Computed values

SevenNet-0 (machine-learned potential) run on tantalum disulphide (TaS2), two-dimensional crystal, +2% biaxial strain in its plane (remark: without LO-TO splitting) finished: top zone-centre optical mode = 338 1/cm
DFT-LDA run on hexagonal diamond Si (P63/mmc), +3% biaxial strain in the (0001) plane (remark: without LO-TO splitting) finished: top zone-centre optical mode = 501 1/cm; vs experimental value: unstrained Si (4-layer polytype, P63/mmc): highest zone-centre phonon = 516 cm⁻¹ (powder, Raman at room temperature)
DFT (PBEsol) run on CaB2SnO6 (#148) (remark: without LO-TO splitting) finished: top zone-centre optical mode = 1222 1/cm
PET-MAD-S 1.6 (machine-learned potential) run on LiInO2 (I41/amd), -1.2% biaxial strain in the (001) plane (remark: without LO-TO splitting) finished: top zone-centre optical mode = 601 1/cm
MACE-MPA-0+D3(BJ) (machine-learned potential) run on HfVTi2O8 (#25) (remark: without LO-TO splitting) finished: top zone-centre optical mode = 703 1/cm
PET-MAD-S 1.6 (machine-learned potential) run on YCd2Ge2 (#164) (remark: without LO-TO splitting) finished: top zone-centre optical mode = 188 1/cm
r2SCAN meta-GGA run on NaCuSe (#129), +2% uniaxial strain along [110] (remark: without LO-TO splitting) finished: top zone-centre optical mode = 195 1/cm
DFT (PBEsol) run on thallium lead triiodide (TlPbI3) (#63) (remark: without LO-TO splitting) finished: top zone-centre optical mode = 106 1/cm
MACE-MPA-0 (machine-learned potential) run on HoAgS2 (#141) (remark: without LO-TO splitting) finished: top zone-centre optical mode = 251 1/cm
vdW-DF-cx run on rhombohedral diantimony triselenide (#166) (remark: without LO-TO splitting) finished: top zone-centre optical mode = 208 1/cm; vs experimental value: Sb2Se3 (Pnma): highest zone-centre phonon = 213 cm⁻¹ (at 300 K, by Raman spectroscopy, on a single crystal)
DFT (PBEsol) run on PbFCl-type SrFCl, +1.5% uniaxial strain along [100] (remark: without LO-TO splitting) finished: top zone-centre optical mode = 308 1/cm
EAM (force field) run on auricupride (Cu3Au) (remark: without LO-TO splitting) finished: top zone-centre optical mode = 223 1/cm
MACE-MPA-0 (machine-learned potential) run on InGa3Al2Sb6 (#156) (remark: without LO-TO splitting) finished: top zone-centre optical mode = 284 1/cm
PBE+D4 run on gallium monoselenide (GaSe), two-dimensional crystal (remark: without LO-TO splitting) finished: top zone-centre optical mode = 308 1/cm
MACE-MPA-0 (machine-learned potential) run on rock-salt lithium hydride, -1.5% uniaxial strain along [110] (remark: without LO-TO splitting) finished: top zone-centre optical mode = 699 1/cm; vs experimental value: unstrained LiH (Fm-3m): highest zone-centre phonon = 590.4 cm⁻¹ (zone-centre TO phonon)
SevenNet-l3i5 (machine-learned potential) run on CdZnSe2 (R3m) (remark: without LO-TO splitting) finished: top zone-centre optical mode = 194 1/cm